Compound	Space group	System	Method	Remark	Result	experiment
alpha-AgAlO₂	-	Li dopant on an Al site (Li_Al), 1 in every 16 substituted	r2SCAN+rVV10	-	calculated max. energy gap near EF 2.036 eV; calculated ε(lowest unoccupied) − ε(highest occupied) 0.000 eV	undoped AgAlO2 (3-layer polytype, R-3m): band gap 3.2 eV (powder, diffuse reflectance)
rhombohedral Mg₂Cd₄ZnSe₇	R3m	neutral Mg vacancy (V_Mg) (site 1 of 2), 42-atom simulation cell	r2SCANh	-	calculated max. energy gap near EF 1.566 eV; calculated ε(lowest unoccupied) − ε(highest occupied) 0.151 eV; total spin magnetic moment of the cell 2 Bohr magnetons; maximum local spin moment 0.341 Bohr magnetons	-
monoclinic Zn₃SbI₃	Pm	-	RS-DDH	-	calculated max. energy gap near EF 2.090 eV; calculated ε(lowest unoccupied) − ε(highest occupied) 2.090 eV	-
tetragonal BaCu₂O₄	I4₁/a	S dopant on an O site (S_O), 1 in every 16 substituted	DD-RSH-CAM	-	calculated max. energy gap near EF 2.065 eV; calculated ε(lowest unoccupied) − ε(highest occupied) 2.065 eV	-
trigonal RbLiPbCl₆	P312	neutral Kr interstitial (Krᵢ), 27-atom simulation cell	HSE06	-	calculated max. energy gap near EF 4.240 eV; calculated ε(lowest unoccupied) − ε(highest occupied) 2.917 eV	-
triclinic In₆ReSe₇	P1	middle one of the dopant pairs	HISS	-	calculated max. energy gap near EF 0.972 eV; calculated ε(lowest unoccupied) − ε(highest occupied) 0.972 eV	-
trigonal Sc₃In₂Al₃N₈	P3m1	neutral In vacancy (V_In) (site 2 of 2), 48-atom simulation cell	HSE06	doubtful	calculated max. energy gap near EF 1.013 eV	-
tetragonal Ba₃NiN₂O	P4/mmm	P dopant on a N site (P_N), 1 in every 8 substituted	r2SCAN	doubtful	calculated max. energy gap near EF 0.252 eV; calculated ε(lowest unoccupied) − ε(highest occupied) 0.252 eV	-
triclinic K₃Ag₃Os₃I₂Cl₁₆	P1	dopants on nearby sites	MS1	-	calculated max. energy gap near EF 1.755 eV; calculated ε(lowest unoccupied) − ε(highest occupied) 0.078 eV	-
monoclinic HfZrGe₂O₈	Pm	neutral Zr on the Hf site (Zr_Hf), 48-atom simulation cell	r2SCAN	doubtful: the cell isn't fully relaxed	calculated max. energy gap near EF 2.719 eV; calculated ε(lowest unoccupied) − ε(highest occupied) 2.719 eV	-
Mg2CdZnSe4	P3m1	-	HSE06	-	calculated max. energy gap near EF 2.298 eV; calculated ε(lowest unoccupied) − ε(highest occupied) 2.298 eV	-
Zn7S5SeTe	R3m	neutral S interstitial, 42-atom cell	HSE06	-	calculated max. energy gap near EF 2.051 eV; calculated ε(lowest unoccupied) − ε(highest occupied) 2.051 eV	-
RbNaZnS2	C2/c	-	HSE06	-	calculated max. energy gap near EF 3.409 eV; calculated ε(lowest unoccupied) − ε(highest occupied) 3.409 eV	-
monoclinic Hf₂ZrTiO₈	Pm	neutral Zr on the Hf site (Zr_Hf) (site 2 of 2), 24-atom simulation cell	LAK	-	calculated max. energy gap near EF 2.854 eV; calculated ε(lowest unoccupied) − ε(highest occupied) 2.854 eV	-
Pb7S3Se3Te	Cm	-	r2SCAN	-	calculated max. energy gap near EF 0.657 eV; calculated ε(lowest unoccupied) − ε(highest occupied) 0.657 eV	-
tetragonal Ta₄Co₅Sb₅	I-4	neutral Co vacancy (V_Co) (7-fold site), 28-atom simulation cell	HSE06	-	calculated max. energy gap near EF 0.959 eV; calculated ε(lowest unoccupied) − ε(highest occupied) 0.000 eV	-
triclinic Ga₃AlAs₂Sb₂	P1	neutral Ga vacancy (V_Ga) (site 1 of 3), 32-atom simulation cell	HSE06	-	calculated max. energy gap near EF 0.522 eV; calculated ε(lowest unoccupied) − ε(highest occupied) 0.000 eV	-
trigonal B₆P₂AsSb₃	P3m1	neutral Sb vacancy (V_Sb) (site 2 of 3), 48-atom simulation cell	r2SCAN	-	calculated max. energy gap near EF 0.347 eV; calculated ε(lowest unoccupied) − ε(highest occupied) 0.347 eV	-
monoclinic Ga₆AlSb₇	Cm	neutral Sb on the Ga site (Sb_Ga) (site 4 of 6), 42-atom simulation cell	HSE06	-	calculated max. energy gap near EF 0.401 eV; calculated ε(lowest unoccupied) − ε(highest occupied) 0.000 eV; maximum local spin moment 0.000 Bohr magnetons	-
tetragonal NaGaTe₂	I-42d	Si dopant on a Ga site (Si_Ga), 1 in every 8 substituted	HSE06	-	calculated max. energy gap near EF 1.361 eV; calculated ε(lowest unoccupied) − ε(highest occupied) 0.450 eV; total spin magnetic moment of the cell 1 Bohr magnetons; maximum local spin moment 0.144 Bohr magnetons	-
orthorhombic In₅AlP₆	Pmm2	neutral P vacancy (V_P) (site 3 of 4), 24-atom simulation cell	HSE06	doubtful: a hybrid seldom loses a moment, so this one has probably kept a false state from its start	calculated max. energy gap near EF 0.946 eV; calculated ε(lowest unoccupied) − ε(highest occupied) 0.000 eV; total spin magnetic moment of the cell 0.000 Bohr magnetons; maximum local spin moment 0.000 Bohr magnetons	-
CrVO4-type TlPO₄	-	Cd dopant on a Tl site (Cd_Tl), 1 in every 6 substituted	r2SCAN+D3(BJ)-ATM+SOC	-	calculated max. energy gap near EF 1.637 eV; calculated ε(lowest unoccupied) − ε(highest occupied) 0.000 eV	-
rhombohedral AuCoS₂	R-3m	Ni dopant on a Co site (Ni_Co), 1 in every 7 substituted	HSE06	-	calculated max. energy gap near EF 1.037 eV; calculated ε(lowest unoccupied) − ε(highest occupied) 0.000 eV; total spin magnetic moment of the cell 1 Bohr magnetons; maximum local spin moment 1.059 Bohr magnetons	-
triclinic Cu₂InAlSSe₃	P1	P dopant on a S site (P_S), 1 in every 4 substituted	optB88-vdW	-	calculated max. energy gap near EF 0.414 eV; calculated ε(lowest unoccupied) − ε(highest occupied) 0.000 eV	-